Computed values

r2SCAN meta-GGA run on GaCu₂ (space group I4/mmm, #139) finished: calculated Eg = 0.00 eV
HSE03 run on molybdenum diselenide, freestanding sheet, +0.5% uniaxial strain along the shortest lattice vector finished: calculated smallest direct gap = 1.721 eV
SevenNet-0 (machine-learned potential) run on iron palladium (space group R3̄m, #166) finished: volume per atom = 13.8 A^3/atom
DFT (PBE) run on Ti₂PdCu (space group Pmm2, #25), using the Ti₂PdAu cell parameters finished: electronic DOS in a window of about ±0.2 eV centered on the Fermi energy = 1.144 states/eV per atom, average vF = 2.391 10⁵ m/s
DFT (PBEsol) run on Ga₂Al₂P₃Sb (space group Pm, #6) finished: volume per atom = 22.2 A^3/atom
MACE-MPA-0 (machine-learned potential) run on CuCo₇ (space group P4/mmm, #123) finished: E_form = 0.05 eV per atom
HSE06@PBE run on Al₂InGaO₆ (space group R3, #146), -1.6% axial strain in the [112̄0] direction finished: calculated smallest direct gap = 4.821 eV
DFT (PBEsol) run on AuBe (space group Pm3̄m, #221) finished: volume per atom = 12.7 A^3/atom; vs observed: AuBe (P213): volume 12.71 Å³/atom (diffraction)
Stillinger-Weber (force field) run on Cd8SSe4Te3 (space group P3m1), +1% biaxial strain in the (0001) plane finished: strain energy = 1.773 meV atom⁻¹, avg. in-plane stress (+ = tension) = 0.956 GPa
DFT (PBE) run on Mg₂TiGeO₆ (space group R3, #146) finished: bulk modulus K = 165 GPa
LAK run on B2 BeNi, ε_biax = +0.8% in the (001) plane finished: electronic DOS in a window of about ±0.2 eV centered on the Fermi energy = 0.440 states/eV per atom, average vF = 4.531 10⁵ m/s, strain energy = 0.653 meV atom⁻¹, avg. in-plane stress (+ = tension) = 1.573 GPa
r2SCAN meta-GGA run on YGaAl₂N₄ (space group P3m1, #156), using the ScGaAl₂N₄ cell parameters finished: electron effective mass = 0.28 mₑ
DFT (PBE) run on VHfTaC₃ (space group P3̄m1, #164) finished: a = 3.156 Å, cell parameter along the c axis = 15.24 Å, crystal density = 11.28 g cm⁻³, average nearest-neighbor distance = 2.197 Å, shortest bond length from Hf to its first coordination sphere = 2.260 Å, longest Hf–neighbour distance in the first coordination sphere = 2.312 Å
PBE+D3(BJ) run on Sn2S3Se (space group Cm), +2.4% biaxial strain in the (100) plane, other dimensions held finished: calculated smallest direct gap = 0.885 eV
CHGNet 0.3.0 (machine-learned potential) run on IrCu₂ (space group I4/mmm, #139), ε_biax = -1% in the (110) plane finished: strain energy = 1.248 meV atom⁻¹, avg. in-plane stress (+ = tension) = -1.579 GPa
PET-OMat-S (machine-learned potential) run on Tl₂InGaF₆ (space group Fm3̄m, #225) finished: volume per atom = 18.7 A^3/atom
DFT (PBE) run on SrCaHf₂O₆ (space group P4/mmm, #123), using the SrPbHf₂O₆ cell parameters (remark: without LO-TO splitting) finished: highest-frequency Γ mode without LO–TO splitting = 776 cm-1
DFT (PBEsol) run on Cs2LiAsI6 (space group P4/mmm), +2% biaxial strain in the (001) plane finished: a = 5.818 Å, cell parameter along the c axis = 11.78 Å, crystal density = 4.620 g cm⁻³, average nearest-neighbor distance = 3.073 Å, shortest bond length from Li to its first coordination sphere = 2.909 Å, longest Li–neighbour distance in the first coordination sphere = 3.090 Å
GW (G0W0@PBE) run on ordered RuGe₀.₂₅Si₀.₇₅ (space group R3, #146) (remark: doubtful: the step to a band edge, which was taken from another method's bands, may not hold here) finished: calculated Eg = 0.30 eV
HSEsol run on Sn₄Ge₂Se₃Te₃ (space group P3m1, #156), +2.25% [0001]/[112̄0] shear strain (remark: doubtful: the gap is so narrow that the bands may be crossed or inverted) finished: calculated smallest direct gap = 0.112 eV
PET-MAD-S 1.6 (machine-learned potential) run on ordered HgS₀.₅Se₀.₅ (space group P3m1, #156) finished: lowest zone-centre optic mode frequency (negative when imaginary) = 19.43 cm-1
PET-MAD-S 1.6 (machine-learned potential) run on Mg₃ZnS₂Se₂ (space group I4/mmm, #139) finished: E_form = -1.32 eV per atom
PET-OMat-S (machine-learned potential) run on Zn₆S₅Te (space group P3m1, #156) finished: arithmetic mean of the Voigt and Reuss shear moduli = 29.32 GPa, E_VRH = 75.46 GPa, c11 = 95.91 GPa, c12 = 39.44 GPa, c13 = 34.08 GPa, c33 = 126.2 GPa
DFT (PBE) run on cobalt monosulfide (space group P6₃/mmc, #194), under 7.5 GPa finished: electronic DOS in a window of about ±0.2 eV centered on the Fermi energy = 0.738 states/eV per atom, average vF = 3.275 10⁵ m/s
DFT (PBEsol) run on SiSn (space group Cc) finished: volume per atom = 26.4 A^3/atom
DFT (PBE) run on MgNa₂SnSe₄ (space group C2/m, #12) (remark: doubtful) finished: electron effective mass = 0.44 mₑ
optB88-vdW run on vanadium diselenide, freestanding sheet, +0.5% uniaxial strain along the shortest lattice vector (remark: not the ground state; doubtful) finished: electronic DOS in a window of about ±0.2 eV centered on the Fermi energy = 0.656 states/eV per atom, degree of spin polarisation around EF = -14.32 %, largest local spin magnetic moment μ_spin = 0.394 Bohr magnetons
DFT (PBE) run on Be₂YN₂Cl (space group P6̄m2, #187) finished: a = 3.124 Å, cell parameter along the c axis = 8.430 Å, crystal density = 3.971 g cm⁻³, average nearest-neighbor distance = 2.012 Å
DFT (PBEsol) run on HfZrW₂Mo₂ (space group Imm2, #44), under 6 GPa finished: electronic DOS in a window of about ±0.2 eV centered on the Fermi energy = 0.472 states/eV per atom
DFT-LDA run on chalcopyrite cadmium tin arsenide finished: E_form = -0.09 eV per atom; vs observed: formation enthalpy -60.7 kJ/mol
MACE-MPA-0 (machine-learned potential) run on PtNi₃Ge₂Si₂ (space group Amm2, #38) finished: E_form = -0.32 eV per atom
DFT-LDA run on NaZn₂Al₂ (space group I4/mmm, #139), +1.2% [001]/[110] shear strain finished: average nearest-neighbor distance = 2.662 Å, shortest bond length from Na to its first coordination sphere = 3.037 Å, longest Na–neighbour distance in the first coordination sphere = 3.064 Å